With PET-OMat-S (machine-learned potential), we obtain for NbTiSi (niobium titanium silicide) in Fmmm, #69 a volume per atom of 16.1 Å³ per atom.
With DFT (PBEsol), we obtain for Ta₂NbWO₆ (tantalum niobium tungsten oxide) in R3, #146 a volume per atom of 11.1 Å³ per atom.
Calculations on HfPbSi₂O₈ in I4̄m2, #119 with DFT (PBEsol) yield a volume per atom of 11.2 Å³ per atom.
Experiment gives Hf3N4 (I-43d) a volume of 10.75 Å³/atom (diffraction). Calculations on Th3P4-type Hf₃N₄ with DFT-LDA yield a volume per atom of 10.2 Å³ per atom.
With r2SCAN meta-GGA, we obtain for the W-Rh-Cu-Al compound W₂Rh₂CuAl₃ in P4mm, #99 a volume per atom of 14.3 Å³ per atom.
Calculations on ordered ZnS₀.₂₅Se₀.₇₅ in P4̄m2, #115 with Stillinger-Weber (force field) yield a volume per atom of 22.1 Å³ per atom.
With PET-OMat-S (machine-learned potential), we obtain for MgBe₂SeS₂ in Cc, #9 a volume per atom of 18.1 Å³ per atom.
Calculations on Cs2PdClBr3 in Amm2 with DFT (PBEsol) yield a volume per atom of 39.4 Å³ per atom.
As measured, MgO (Fm-3m) at ambient pressure has a volume of 9.35 Å³/atom (300 K, diffraction). With r2SCAN+D4, we obtain for h-MgO (at 2 GPa) a volume per atom of 10.7 Å³ per atom.
Calculations on the Ni-Cu-In compound Ni₂CuIn in P4/mmm, #123 with vdW-DF3-opt2 yield a volume per atom of 13.0 Å³ per atom.
Calculations on the Ti-Pd-Al compound TiPdAl in P6₃/mmc, #194 (under biaxial strain of -1% in the (0001) plane) with PET-OMAD-S (machine-learned potential) yield a volume per atom of 14.8 Å³ per atom.
Calculations on Pd3TeS3Se2 in Cm with OFR2 yield a volume per atom of 19.0 Å³ per atom.
With DFT (PBEsol), we obtain for ordered Ga₀.₈Al₀.₂P₀.₈Sb₀.₂ in Imm2, #44 (under biaxial strain of -3% in the (001) plane) a volume per atom of 20.9 Å³ per atom.
With HSE06 hybrid DFT, we obtain for Mg₂CdN₂ (magnesium cadmium nitride) in C2/m, #12 a volume per atom of 14.5 Å³ per atom.
Calculations on the Ta-Ni-Al compound TaNi₃Al₂ in P4/mmm, #123 with DFT (PBEsol) yield a volume per atom of 12.4 Å³ per atom.
In experiments on P (P-1), the volume is 26.47 Å³/atom (158 K, diffraction). Calculations on white P in P1̄, #2 with r2SCAN+D3(BJ) yield a volume per atom of 25.8 Å³ per atom.
With r2SCAN+D3(BJ)+SOC, we obtain for LiPtF6 in R-3 a volume per atom of 12.2 Å³ per atom.
With r2SCAN meta-GGA, we obtain for the Sr-Pt-Au compound Sr₄PtAu in P4/mmm, #123 a volume per atom of 35.0 Å³ per atom.
Calculations on ordered K₀.₂₅Rb₀.₇₅SrBi in I4mm, #107 (under biaxial strain of +3.6% in the (001) plane) with SevenNet-0+D3(BJ) (machine-learned potential) (remark: doubtful: it relaxed to a cell whose proportions differ from the given one's by over 8%) yield a volume per atom of 47.4 Å³ per atom.
With PET-MAD-S 1.6 (machine-learned potential), we obtain for BaInO6I in P312 a volume per atom of 16.2 Å³ per atom.
Calculations on ordered Mg₀.₅Zn₀.₅Te in P4̄m2, #115 (3/3 superlattice) with rMS-RPBEl yield a volume per atom of 31.8 Å³ per atom.
With DFT (PBEsol), we obtain for Li₃CuCl₄ (lithium copper chloride) in R3m, #160 a volume per atom of 19.6 Å³ per atom.
With DFT (PBEsol), we obtain for P4SeTe5 in C2/m a volume per atom of 24.2 Å³ per atom.
With DFT (PBEsol), we obtain for the Mg-Rh-Ga compound Mg₃RhGa₂ in Immm, #71 (-2% axial strain in the [100] direction) a volume per atom of 17.7 Å³ per atom.